Simulation summary

When the (110) surface of La3Sn [Pm-3m] is calculated with r²SCAN, the E<sub>surf</sub> is 0.9 J/m2. We ran r²SCAN on the (321) surface of Ta3Pd [Pm-3n] and found that its vacuum work function is 4.0 eV. When Li3Zn2SbO6 [C2/m] is calculated with r²SCAN, the net magnetic moment μ is 0.0 μB per atom. We ran r²SCAN on Ti<sub>6</sub>NiC<sub>4</sub> [Cmcm, orthorhombic] and found that its bulk modulus B is 209 GPa. When CaPdF<sub>4</sub> [I4/mcm, tetragonal] is calculated with r²SCAN, the net magnetic moment μ is 0.3 μB per atom. We ran HSE06 on Cs24Cr7MoO28 [P1] (remark: the magnetic order is undecided) and found that its net magnetic moment μ is 0.1 μB per atom. We ran r²SCAN on Tb<sub>16</sub>FeP<sub>15</sub> [Im-3m, cubic] (remark: 4f moments left out; the magnetic order is undecided) and found that its net magnetic moment μ is 0.1 μB per atom. When NbSiO<sub>4</sub> [Pmmn, orthorhombic] is calculated with r²SCAN, the bulk modulus B is 132 GPa. We ran r²SCAN on cubic perovskite BaOsO<sub>3</sub> and found that its calculated energy gap is 0.0 eV. In experiments on it, the band gap is 0 eV (a metal, no gap). We ran r²SCAN on BiAsO<sub>4</sub> (101) [I4<sub>1</sub>/amd, tetragonal] and found that its E<sub>surf</sub> is 0.5 J/m2. When CaAl<sub>3</sub> [P6<sub>3</sub>/mmc, hexagonal] is calculated with r²SCAN, the root mean square Fermi velocity is 7.63 10⁵ m/s, the ω<sub>p</sub>,a is 5.25 eV, the b-axis plasma energy ħω_p is 5.25 eV and the plasma frequency ω<sub>p</sub> along c is 7.13 eV. We ran r²SCAN on CeRhAl4Si2 [P4/mmm] (remark: the magnetic order is undecided) and found that its net magnetic moment μ is 0.1 μB per atom. When the (100) surface of B2 ScAl [Pm-3m] is calculated with r²SCAN, the E<sub>surf</sub> is 1.6 J/m2. When cubic CdF<sub>2</sub> is calculated with r²SCAN+rVV10, the net magnetic moment μ is 0.0 μB per atom. We ran r²SCAN+rVV10 on Sc<sub>3</sub>RhAl<sub>3</sub>Ge<sub>2</sub> (21-30) [P-62m, hexagonal] and found that its E<sub>surf</sub> is 1.7 J/m2. We ran r²SCAN+U on a neutral O-site vacancy (V<sub>O</sub>) in MnZr(BO<sub>3</sub>)<sub>2</sub> [R-3, rhombohedral] (under oxygen-rich conditions) and found that its formation energy E<sub>f</sub> is 6.8 eV. When LiBiSiO<sub>4</sub> [Pnma, orthorhombic] is calculated with r²SCAN, the ΔH<sub>f</sub> is -2.3 eV/atom. We ran r²SCAN on Tm<sub>2</sub>Mo<sub>2</sub>C<sub>3</sub> [C2/m, monoclinic] and found that its shear elastic modulus is 114 GPa and its elastic modulus is 281 GPa. When a neutral O vacancy in Ag2GaAlO4 [Pc] is calculated with HSE06, the ΔM<sub>tot</sub> per vacancy is 0.00 μB. We ran PBEsol on DyCuPb [P63mc] and found that its volume per atom is 22 Å^3/atom. We ran r²SCAN on WSiO5 [Cc] and found that its shear elastic modulus is 47 GPa and its elastic modulus is 115 GPa. We ran r²SCAN+U on CsFeF<sub>3</sub> [C2/c, monoclinic] and found that its D<sub>calc</sub> is 5.00 g/cm3 and its formation energy ΔE<sub>cp</sub> relative to the most competing phases is -18 meV/atom. We ran r²SCAN on InF<sub>3</sub> [Cmcm, orthorhombic] and found that its D<sub>calc</sub> is 3.98 g/cm3, its formation energy ΔE<sub>cp</sub> relative to the most competing phases is 12 meV/atom and its atomization energy per atom is 4.05 eV/atom. In the lab, InF3 (R-3c) shows a cohesive energy of 4.31 eV per atom (heats of formation). In the lab, InF3 (hexagonal, R-3c) shows a density of 4.39 g/cm³ (298 K). We ran r²SCAN on ErZrN<sub>2</sub> [R-3m, rhombohedral] and found that its ΔH<sub>f</sub> is -2.0 eV/atom.